* Ag$_2$S$_4$SnZn [No. 121]: PBE mean atomic volume 23.5 A^3/atom
* wurtzite GaN [P63mc], -3% biaxial strain in the (11-20) plane: MACE-MPA-0+D3(BJ) (machine-learned potential) mean atomic volume 11.0 A^3/atom; vs observed: unstrained GaN (P63mc): volume = 11.52 Å³/atom (diffraction)
* As$_2$S$_2$SnTi [No. 44]: PBE mean atomic volume 20.4 A^3/atom
* LaYTaNbO8 [P2], +0.75% biaxial strain in the (001) plane: PBE mean atomic volume 13.4 A^3/atom
* MgTe [Fm-3m]: LDA mean atomic volume 25.9 A^3/atom; vs observed: MgTe (P63mc): volume = 32.42 Å³/atom (diffraction)
* GeTi [No. 216]: SCAN mean atomic volume 24.6 A^3/atom
* Pb$_4$SSe$_3$ [No. 221]: MACE-MPA-0 (machine-learned potential) mean atomic volume 29.5 A^3/atom
* Sc2ZrGeO7 [Cmc21]: PBE mean atomic volume 12.2 A^3/atom
* Sc2GeSiO7 [Cm], -3% biaxial strain in the (001) plane: rigid-ion Morse (force field) mean atomic volume 11.7 A^3/atom
* MnO$_6$RbV [No. 74], +1.5% biaxial strain in the (100) plane: LDA mean atomic volume 12.6 A^3/atom
* HgPb$_3$S$_5$Sn [No. 107]: PBEsol mean atomic volume 24.4 A^3/atom
* CdS$_4$SeZn$_4$ [No. 160]: Stillinger-Weber (force field) mean atomic volume 21.4 A^3/atom